Computed values

compound	space group	case	observed	method	remark	result
ordered GeAs0.75P0.25	I4mm	-	-	DFT (PBEsol)	-	density of states within about 0.4 eV of the Fermi level 0.266 states/eV per atom; highest zone-centre vibration of the computed cell 309.8 cm⁻¹; energy of mixing from GeP and GeAs in the I4mm structure 10.2 meV/atom
ScGaAlN3	I4mm	+3% biaxial strain in the (110) plane	-	DFT (r2SCAN)	-	volume 10 Å³ per atom
SiC (carborundum)	I212121	at 10 GPa	SiC (R3m) at ambient pressure: volume = 10.33 Å³/atom (diffraction)	vdW-DF2	-	volume 11 Å³ per atom
LiLu2O3H	Immm	-	-	WC	-	electron effective mass 0.40 electron masses
WMoTaC3	P-6	-	-	DFT (PBEsol)	without LO-TO splitting	highest zone-center phonon 659 cm⁻¹
HfMnAuRh	F-43m	on the lattice of HfMnRuRh	-	DFT (PBEsol)	without LO-TO splitting	highest zone-center phonon 214 cm⁻¹
Be3CdSe2Te2	C2	-	-	SevenNet-0 (machine-learned potential)	-	volume 23 Å³ per atom
NiTe (nickel monotelluride)	Cmcm	-	-	HISS+SOC	-	density of states within about 0.2 eV of the Fermi level 0.357 states/eV per atom; mean Fermi velocity 5.801 10⁵ m/s
AuCu2PS4	I-42m	-	-	r2SCAN+D4	-	volume 18 Å³ per atom
TaCo2Ga	I4/mmm	-	-	DFT (r2SCAN)	-	lattice constant a 4.181 Å; lattice constant c 5.909 Å; density 11.85 g/cm³; mean distance to the nearest neighbour 2.560 Å; mean distance from Ta to its 8 nearest neighbours 2.560 Å
SrZnTeO5	C2/c	-	-	evGW@r2SCAN	-	calculated band gap 5.0 eV
inverse perovskite La3InN	-	-	volume = 26.96 Å³/atom (diffraction)	PET-OMAD-S (machine-learned potential)	-	volume 26 Å³ per atom